Calculated properties

crystal; space group; case; theory; remark; result; measured
C4S6; P21/c; -; rVV10; doubtful; me* 1.67 m_e; -
WGaLaO6; P312; -; HSE06; -; "D_calc 6.804 g/cm3; average nearest-neighbor distance ⟨dNN⟩ 1.984 angstrom; unit-cell parameter a 5.158 angstrom; c-axis lattice parameter 5.173 angstrom; mean distance d_avg of the 6 nearest atoms from the Ga site 1.981 angstrom"; -
Y4Cu2ZnGa; R-3m; -; HSEsol; -; N(E) within ~0.2 eV of EF 0.519 states/eV per atom; -
AgNCO; P21/m; at 1.5 gigapascals; rev-vdW-DF2; doubtful; hole eff. mass (directional harmonic avg.) 1.446 m_e; -
PbCs2Br4; C2/m; fixed Rb2PbBr4 cell; r2SCAN+rVV10; -; calculated energy band gap 3.35 eV; -
MnCrTa2; Fm-3m; -; r2SCAN; -; calculated energy band gap 0.00 eV; -
BiCu2Ca2Sb; P-4m2; -; r2SCAN+SOC; -; N(E) within ~0.4 eV of EF 0.068 states/eV per atom; -
Mn2CoIn; F-43m; -; LDA (VWN); doubtful; "N(E) within ~0.2 eV of EF 0.525 states/eV per atom; mean Fermi velocity ⟨vF⟩ 1.714 10⁵ m/s; spin polarization near the Fermi level 28.25 %; max. atomic spin moment ms 2.923 Bohr magnetons"; -
CdCu2SiS4; C2; -; PBEsol; -; volume per atom 18.7 A^3/atom; CdCu2SiS4 (Pmn21): volume 19.24 Å³/atom (diffraction)
γ′-Co4N; -; -2% uniaxial deformation along [001]; SevenNet-l3i5 (machine-learned potential); -; volume per atom 10.3 A^3/atom; -
C6H7FO3; P1; at 2 gigapascals; rVV10; -; me* 2.10 m_e; -
Ni7PtCuFe3; Pmmm; -; r2SCAN; -; "N(E) within ~0.4 eV of EF 0.620 states/eV per atom; spin polarization near the Fermi level -55.21 %; Hill-averaged shear modulus GH 94.48 GPa; VRH Young's modulus 246.2 GPa; max. atomic spin moment ms 3.294 Bohr magnetons; ν_VRH 0.303"; -
Cd3MgS4; R3m; -; HSE12; -; calculated smallest direct gap 2.788 eV; -
Ba2IrNiZn6; R-3m; +1% uniaxial strain along [1-100]; PBEsol; -; "N(E) within ~0.2 eV of EF 0.460 states/eV per atom; strain energy 0.273 meV atom⁻¹; uniaxial tensile stress (negative in compression) 0.396 GPa"; -
gamma-PbGe4O9; -; -; r2SCAN; -; "unit-cell parameter a 7.364 angstrom; cell parameter along the b axis 11.50 angstrom; c-axis lattice parameter 4.662 angstrom; D_calc 5.951 g/cm3; average nearest-neighbor distance ⟨dNN⟩ 1.811 angstrom; cell angle beta (conventional cell) 114.9 °"; "a = 7.328, b = 11.447 Å (diffraction structure determination, on the paper's own axes); PbGe4O9 (otjisumeite): density 5.77 g/cm³ (single crystal, calculated from X-ray cell)"
MgK2H4; I4/mmm; -; HSE06@PBE; -; calculated energy band gap 4.57 eV; -